Calculated properties

| crystal | space group | case | method | remark | calculated band gap [eV] | observed |
|---|---|---|---|---|---|---|
| Ga2TeSe | P3m1 | freestanding sheet, 2 layers | PBE+D3(BJ) | - | 0.97 | GaTe0.5Se0.5 (alloy, monoclinic, C2/m): band gap = 1.8 eV (nanostructure, photoluminescence) |
| GaPN2O | Cm | - | WC | - | 3.86 | - |
| ZrHfSe4 | P2_1/m | freestanding sheet, 2 layers | HSE06@PBE | doubtful: the step to a band edge, which was taken from another method's bands, may not hold here | 1.14 | - |
| NbMnN | I41md | (110) surface, 7.4 Å film | PBE | - | 0.00 | - |
| wurtzite cadmium oxide | - | (11-20) surface, 7.3 Å film | HSE03 | - | 1.68 | bulk CdO (Fm-3m): optical gap = 2.5 eV (direct) |
| SiGeO4 | C222_1 | (110) surface, 5.0 Å film | PBE | doubtful: the cells may differ in a second way, such as a distortion that only some of them made, so their differences needn't come from the stated change | 4.17 | - |
| h-MgO | P63/mmc | (0001) surface, 8.5 Å film | HSE06 | - | 4.78 | bulk MgO (phase not stated): band gap = 7.8 eV (bulk value, approximate) |
| LiOH (lithium hydroxide) | P4/nmm | - | HSE06@PBE | - | 5.96 | - |
| MnP-type PdSi | Pnma | (100) surface, 11.1 Å film | optB88-vdW | - | 0.00 | bulk PdSi (B31, Pnma): band gap = 0 eV (a metal, no gap) |
| stishovite (silica) | - | (100) surface, 4.2 Å film | HSE06@PBE | - | 6.63 | bulk SiO2 (P42/mnm): optical gap = 8.75 eV (single crystal, 290 K, optical absorption threshold) |
| hexagonal close-packed ruthenium | - | (10-10) surface, 4.6 Å film | LDA | - | 0.00 | bulk Ru (hexagonal, P63/mmc): band gap = 0 eV (a metal, no gap) |
| AlGaN2 | P3m1 | - | HSE06 | - | 4.22 | - |
| CuAgAl2Se4 | I-4 | - | PBE+D3(BJ) | - | 1.18 | - |
| Hf5Sr | P2/m | - | r2SCAN | - | 0.00 | - |
| As4S4TeSe | Imm2 | - | rev-vdW-DF2 | - | 1.18 | - |
| Sr4Ca4Sn3Ge | Pm | - | HSE06 | - | 0.65 | - |